Calculated properties

formula, space group, case, functional, result, measured
gamma-copper iodide, F-43m, -, PET-OMAD-S (machine-learned potential), compression modulus 49 GPa, "bulk modulus 36.6 GPa (powder, high-pressure neutron diffraction)"
Al3P2As, P3m1, -, PBEsol, a-axis length 3.917 angstrom; lattice parameter c 9.599 angstrom; density 2.836 g cm⁻³; mean NN distance 2.382 angstrom, -
PtTe, P-6m2, on the lattice of ZrTe, r²SCAN, calculated energy band gap 0.00 eV, "unstrained PtTe (orthorhombic): band gap 0 eV (a metal, no gap)"
Sr2NH (strontium nitride hydride), R-3m, +2.4% uniaxial strain along [11-20], PBEsol, polycrystalline shear modulus in the Voigt-Reuss-Hill approximation 30.88 GPa; Hill-averaged Young's modulus 74.42 GPa; strain energy per atom 3.168 meV atom⁻¹; applied uniaxial stress (σ > 0 for tension) 2.237 GPa; Voigt-Reuss-Hill Poisson ratio ν_VRH 0.205, -
HfSiC2, R3m, "+1% biaxial strain in the (0001) plane, other dimensions held", LDA, strain energy per atom 3.124 meV atom⁻¹; average in-plane stress (σxx + σyy)/2 (tensile > 0) 3.917 GPa, -
ω-titanium, -, -0.5% uniaxial strain along [1-100], GFN1-xTB (tight binding), strain energy per atom 0.095 meV atom⁻¹; applied uniaxial stress (σ > 0 for tension) -0.876 GPa, -
NaCl (table salt), -, -, PBE+D3(BJ), cell volume per atom 22.1 Å³ per atom, volume 22.19 Å³/atom (diffraction)
Pt (platinum), -, -3% biaxial strain in the (001) plane, PBE, cell volume per atom 15.3 Å³ per atom, unstrained Pt (Fm-3m): volume 15.09 Å³/atom (diffraction)
antifluorite Li2Se, Fm-3m, +1.5% biaxial strain in the (001) plane, LDA+SOC, harmonic average of the effective mass of holes over crystal directions 0.559 m_0, -
In4As3Sb, I-42m, -, LDA, heat of formation -0.17 eV atom⁻¹, -
CdSe (cadmium selenide), P6_3/mmc, -, r²SCAN, calculated energy band gap 0.51 eV, "CdSe (wurtzite, P63mc): band gap 1.75 eV (298 K)"
rutile stannic oxide, P4_2/mnm, -1% biaxial strain in the (001) plane, MS2, harmonic average of the effective mass of holes over crystal directions 1.415 m_0, -
NbRu3Al2, P-3m1, -, PW91, N(E) within ~0.2 eV of EF 0.465 states/eV per atom, -
ordered Sc0.5In0.25Al0.25N, R3m, -, PBE, effective mass of electrons 0.44 m_0, -
wurtzite boron phosphide, P6_3mc, -, PET-OMat-S (machine-learned potential), energy difference ΔE with respect to the zincblende phase 13.23 meV atom⁻¹, -
wurtzite silicon carbide, -, started as wurtzite, PET-MAD-S 1.6+D3(BJ) (machine-learned potential), cell volume per atom 10.3 Å³ per atom, volume 10.34 Å³/atom (diffraction)